First-principles data

We ran PBE on CsKNaSb (space group P-3m1, #164) and found that its calculated bandgap is 0.4 eV.

We ran r²SCAN+D4 on boron fluoride oxide (space group Pmn2_1, #31) and found that its density ρ is 2.91 g/cc and its formation energy ΔE_cp relative to the most competing phases is 34 meV per atom.

When Sr3Nb2O8 (space group R-3m) is calculated with HSE06, the calculated bandgap is 5.8 eV.

We ran r2SCAN on Ti3VC3N (space group Pm-3m, #221) and found that its G-modulus is 214 GPa and its modulus of elasticity is 514 GPa.

We ran r2SCAN on V3AuC (space group Cmcm, #63) and found that its formation energy from the elements is -0.3 eV atom⁻¹.

When Li2EuGeSe4 (space group I-42m, #121) is calculated with r2SCAN, the volume is 24 Å³/atom.

When tetragonal cobalt monoselenide is calculated with HSE06, the calculated direct band gap is 1.29 eV.

We ran r²SCAN+rVV10 on half-Heusler LiMgBi (space group F-43m, #216) and found that its density ρ is 5.22 g/cc, its formation energy ΔE_cp relative to the most competing phases is 178 meV per atom and its cohesion energy is 2.34 eV atom⁻¹.

We ran HSE06 on Hg2AuS2F (space group P2_1, #4) and found that its calculated direct band gap is 2.99 eV.

We ran r2SCAN on PbSc2S4 (space group Pnma, #62) and found that its density ρ is 4.65 g/cc, its formation energy ΔE_cp relative to the most competing phases is -5 meV per atom and its cohesion energy is 5.01 eV atom⁻¹. Experimentally, PbSc2S4 (orthorhombic) has a density of 4.711 g/cm³ (X-ray density).

We ran HSE06 on VSbO5 (space group C2/c, #15) and found that its calculated bandgap is 3.5 eV.

We ran r2SCAN on BaNb2P2 (space group I4/mmm, #139) and found that its volume is 22 Å³/atom.

When ferberite (ferrous tungstate) (space group P2/c, #13) is calculated with PBE, the largest local moment is 3.31 μB, the μ_0M_s is 0.00 T and the FM stabilisation energy against the most favourable competing order is -15 meV per magnetic atom. In experiments on it, the ordered moment is 4.75 μB (for Fe, 30 K, neutron powder diffraction).

When α-FeB2O4 is calculated with r²SCAN+U, the density ρ is 4.14 g/cc and the formation energy ΔE_cp relative to the most competing phases is 30 meV per atom.

We ran PBE on Rb2AuP (space group Cmcm, #63) and found that its net magnetic moment μ is 0.0 Bohr magnetons per atom.

When RbCrO2 (space group P6_3/mmc, #194) is calculated with r²SCAN+U, the density ρ is 5.41 g/cc.

We ran r2SCAN on FeSbSe (space group P21/c) and found that its volume is 18 Å³/atom.

When ZrFe4Co8 (space group I4/mmm, #139) is calculated with r2SCAN, the calculated bandgap is 0.0 eV.

We ran r²SCAN+rVV10 on Ti7C4O6 (space group R-3m, #166) and found that its formation energy from the elements is -2.1 eV atom⁻¹.

When NiTiS3 (space group C2/m) is calculated with r2SCAN, the calculated bandgap is 0.0 eV.

We ran DD-r²SCANH with spin-orbit coupling on Tl2Mg(CO3)2 (space group R-3m, #166) and found that its calculated bandgap is 5.6 eV.

When Lu3Ni3Bi4 (space group I-43d) is calculated with r2SCAN, the formation energy from the elements is -0.5 eV atom⁻¹.

We ran r²SCANh on Cd4SiSe6 (space group Cc) and found that its formation energy from the elements is -0.7 eV atom⁻¹.

We ran DD-r²SCANH with spin-orbit coupling on wurtzite MgSe (space group P63mc) and found that its difference between the lowest direct and fundamental band gaps (E_dir − E_g) in DD-r2SCANH is 0.00 eV.